crystal  symmetry  method  result  experiment
CaSiN2  Pbca  r²SCAN+rVV10  bulk modulus 149 GPa  -
Rh  Cmcm  DFT (r2SCAN)  cell volume per atom 13.9 A^3/atom  Rh (Fm-3m): volume = 13.75 Å³/atom (diffraction)
O3 Po1 Sr1  Pna2_1  hybrid DFT (HSE06)  calculated minimum direct band gap 3.51 eV  -
Mo4Ge3Si5  P4/nmm  DFT (r2SCAN)  bulk modulus 201 GPa  -